Calculated properties

When a two-dimensional crystal of BiSb3TeSe5 is calculated with PBEsol+D3(BJ), the E_vac − E_VBM is 5.60 eV.
When TaCrO4(110) surface in I41md, #109 (4.7 Å thin film) is calculated with GGA-PBE, the E_vac − E_VBM is 6.10 eV.
We ran MACE-MPA-0 (machine-learned potential) on Sr(001) surface in Fm-3m, #225 (12.0 Å thin film) and found that its surface energy γ is 0.28 J/m^2.
When ordered In0.5Ga0.5Se0.75Te0.25 in Pm, #6 is calculated with PBE+D3(BJ) (remark: doubtful: the gap is so narrow that the bands may be inverted), the hole effective mass (harmonic mean over directions) is 0.124 m0.
We ran DFT-LDA on ordered In3Te3.5Se0.5 in R3m, #160 (long dopant–dopant distance) (remark: doubtful: it includes the strain energy of another functional's geometry) and found that its pair interaction energy (negative = attractive) is -0.024 eV.
We ran GGA-PBEsol on Sn(Nb) (site 1 of 3) in RuNb3N4 in P3m1, #156 (16.7% Sn-doped, under -0.75% (0001) epitaxial strain) and found that its density of states within about 0.4 eV of the Fermi energy is 0.454 states/eV per atom.
When the (100) surface of Hf2Al3 in Fdd2 (4.7 Å film) is calculated with DFT-LDA (remark: doubtful: it includes the strain energy of another functional's geometry), the surface energy γ is 2.01 J/m^2.
When wurtzite MgS in P63mc, #186 is calculated with PET-MAD-S 1.6 (machine-learned potential), the bulk modulus B0 is 58 GPa. As measured, MgS (Fm-3m) has a bulk modulus of 78.9 GPa (powder, high-pressure equation of state).
When Sb(Se) (next to 1 Cd and 3 Zn) in Zn5CdS4Se2 in P3m1, #156 (1 out of 6) is calculated with GGA-PBE, the lattice constant a is 3.970 angstrom, the unit-cell edge length c is 19.78 angstrom, the mean dopant-site bond length (CN = 4) is 2.625 angstrom and the relative change in volume per atom is 1.183 %.
When alpha-GeTe(11-20) surface (6.3 Å thin film) is calculated with PBE0@PBE, the E_vac − E_VBM is 5.60 eV.
We ran revPBE+D3(BJ) on a two-dimensional crystal of InSbTe3 in R3m, #160 (2-layer slab) (remark: doubtful) and found that its electron affinity χ is 4.97 eV.
We ran rSCAN on Zn(Au) in AgAu in R-3m, #166 (dopant: Zn, 25%) and found that its density of states within about 0.4 eV of the Fermi energy is 0.283 states/eV per atom.
We ran HSE on ordered Zr0.5Ti0.5O2(001) surface in P2/c, #13 (10.2 Å thin film) and found that its calculated minimum direct band gap is 3.887 eV. When bulk Zr0.5Ti0.5O2 (alloy, Pbcn) is measured, the band gap is 3.65 eV (diffuse reflectance at room temperature).
We ran GGA-PBEsol on Ga(Al) (site 3 of 5) in Al4Ag in P-6m2, #187 (1 out of 32) and found that its density of states within about 0.4 eV of the Fermi energy is 0.376 states/eV per atom.
When Sn2PbSe3(11-20) surface in P-3m1, #164 (6.4 Å thin film) is calculated with GGA-PBEsol, the nearest-neighbor distance averaged over all atoms is 2.878 angstrom, the separation of the film's two opposite outermost atomic planes is 4.004 angstrom and the separation of the closest pair of atoms is 2.821 angstrom.
When a (0001) slab of NbSi2 (t ≈ 9 Å, outermost Nb atoms replaced with Ta) is calculated with GGA-PBEsol, the density of states within about 0.2 eV of the Fermi energy is 0.767 states/eV per atom.
When Ba2HfZrSO5 in Imma is calculated with AM05 (remark: doubtful: it includes the strain energy of another functional's geometry), the energy relative to the composition-weighted average of Ba2HfZrO6 and Ba2HfZrS6 in their P4/mmm forms is 56.27 meV per atom.
We ran r²SCAN on a (11-20) slab of ScB2 (t ≈ 8 Å, outermost Sc atoms replaced with Y) (remark: doubtful) and found that its density of states within about 0.2 eV of the Fermi energy is 0.381 states/eV per atom.
When ordered ZnS0.5Se0.5 in P63mc, #186 is calculated with HSEsol, the calculated E_gap is 2.38 eV.
When E-phase NiTiSi(001) surface (3.5 Å thin film) is calculated with r²SCAN, the vacuum work function is 3.83 eV.
When ordered Cd0.5Zn0.5Se(11-20) surface in P3m1, #156 (4.1 Å thin film) is calculated with rev-vdW-DF2, the calculated minimum direct band gap is 2.259 eV. In the lab, bulk Cd0.5Zn0.5Se (alloy, F-43m) shows a band gap of 2.1 eV (experimental value quoted from Adachi's 2009 compilation).
When ordered PbS0.5Se0.5 in R-3m, #166 is calculated with GGA-PBEsol, the calculated E_gap is 0.35 eV. In experiments on PbS0.5Se0.5 (alloy, Fm-3m), the band gap is 0.33 eV (300 K).
We ran GGA-PBEsol on ordered Hf0.5Ti0.5O2 in P2/c, #13 (remark: doubtful) and found that its mean atomic volume is 12.7 Å³ per atom.
We ran SevenNet-l3i5 (machine-learned potential) on ordered Ga0.8Al0.2As0.6P0.2Sb0.2 in Cm, #8 and found that its bulk modulus B0 is 61 GPa.